Calculated properties

WSnSe4 in Pmn21 (under 1 GPa pressure) was studied in rev-vdW-DF2, where its atomic volume equals 23.8 Å³ per atom.
Y2Sc3In2N7 in Imm2 was studied in DFT-PBE, where its atomic volume equals 12.9 Å³ per atom.
Within revPBE, Zn3S2Se in Imm2 ((010)-plane biaxial strain: -3%) is found to have an atomic volume of 21.0 Å³ per atom.
Ti3CrZn2C in Fd-3m was studied in DFT-PBE, where its atomic volume equals 13.9 Å³ per atom.
In the lab, unstrained ZnRh2O4 (Fd-3m) shows a volume of 11.12 Å³/atom (diffraction). spinel zinc rhodate ((001)-plane biaxial strain: -2%) was studied in DFT-PBE, where its atomic volume equals 11.2 Å³ per atom.
Within PET-OMAD-S (machine-learned potential), Mg6S3Te2Se in P31m is found to have an atomic volume of 26.3 Å³ per atom.
In the lab, unstrained Li2PdP2O7 (Imma) shows a volume of 11.42 Å³/atom (diffraction). Li2PdP2O7 in Imma (under uniaxial strain of +0.75% in the [100] direction) was studied in DFT-PBE, where its atomic volume equals 13.1 Å³ per atom.
GaAlSb2 in P2/m was studied in PET-OMat-S (machine-learned potential), where its atomic volume equals 30.6 Å³ per atom.
CaSn in Cmcm was studied in PET-OMat-S (machine-learned potential), where its atomic volume equals 30.8 Å³ per atom.
SnGeSi2O8 in P2/m ((001)-plane biaxial strain: +1.2%) was studied in rigid-ion Morse (force field), where its atomic volume equals 9.6 Å³ per atom.
Within PBE+D3(BJ), MgCd2ZnSe4 in Pm is found to have an atomic volume of 27.0 Å³ per atom.
TiCuAl in I4mm was studied in RPBE, where its atomic volume equals 15.0 Å³ per atom.
Experiment gives MnB (Pnma) a volume of 8.59 Å³/atom (300 K, diffraction). beta-manganese monoboride was studied in SevenNet-0 (machine-learned potential), where its atomic volume equals 8.3 Å³ per atom.
Within PET-OMAD-S (machine-learned potential), BiSn in Fm-3m is found to have an atomic volume of 30.6 Å³ per atom.
Within DFT-PBEsol, SnGeS3Se in Ima2 is found to have an atomic volume of 22.0 Å³ per atom.
Within DFT-PBE, Cs4WSeO6 in P3 is found to have an atomic volume of 28.7 Å³ per atom.
In experiments on unstrained NdTaO4 (C2/c), the volume is 13.06 Å³/atom (diffraction). NdTaO4 in P2/c (-2% biaxial strain in the (010) plane) was studied in PET-OMat-S (machine-learned potential), where its atomic volume equals 13.3 Å³ per atom.
Within MACE-MPA-0 (machine-learned potential), TaNbO4 in P21/c ((010)-plane biaxial strain: -0.5%) is found to have an atomic volume of 12.1 Å³ per atom.
Within PET-MAD-S 1.6 (machine-learned potential), InAlAsSb in P3m1 is found to have an atomic volume of 28.9 Å³ per atom.
SnSi5C6 in P3m1 was studied in PET-MAD-S 1.6 (machine-learned potential), where its atomic volume equals 11.3 Å³ per atom.
Within DFT-r2SCAN, In3Cu5O4 in C2 ((001)-plane biaxial strain: -2%) is found to have an atomic volume of 16.4 Å³ per atom.
Within DFT-PBE, TiZrO4 in R-3m (under 9 GPa pressure) is found to have an atomic volume of 9.9 Å³ per atom.
Within PBE+D3(BJ), HfVS4 in C2/m (spins alternating (001) planes) is found to have an atomic volume of 18.8 Å³ per atom.
Be5Hf in P6/mmm was studied in DFT-PBE, where its atomic volume equals 10.2 Å³ per atom.
Within PET-OMAD-S (machine-learned potential), PbAl2ZrO6 in P4/mmm (under 4 GPa pressure) is found to have an atomic volume of 9.9 Å³ per atom.
When unstrained BaTiO3 (Pm-3m) is measured, the volume is 12.87 Å³/atom (diffraction). cubic BaTiO3 in Pm-3m (-0.8% biaxial strain in the (001) plane) was studied in rigid-ion Morse (force field), where its atomic volume equals 12.7 Å³ per atom.
Within MACE-MPA-0 (machine-learned potential), zinc-blende SnGe (under 2 GPa pressure) is found to have an atomic volume of 27.6 Å³ per atom.
Ga5PAsSb3 in R3m was studied in PET-OMat-S (machine-learned potential), where its atomic volume equals 26.9 Å³ per atom.
In the lab, ZrAs (P63/mmc) shows a volume of 20.16 Å³/atom (diffraction). zirconium monoarsenide in F-43m was studied in WC, where its atomic volume equals 27.0 Å³ per atom.
Experimentally, unstrained NaNbO3 (Pbcm) has a volume of 11.88 Å³/atom (diffraction). Within PW91, sodium metaniobate in R3m ((0001)-plane biaxial strain: +1.5%) is found to have an atomic volume of 12.9 Å³ per atom.
Ge5S2Se3 in R-3m was studied in DFT (LDA), where its atomic volume equals 20.6 Å³ per atom.
V3Mn3Ga2N2 in P-4m2 (-0.5% biaxial strain in the (110) plane) was studied in DFT-PBE, where its atomic volume equals 11.6 Å³ per atom.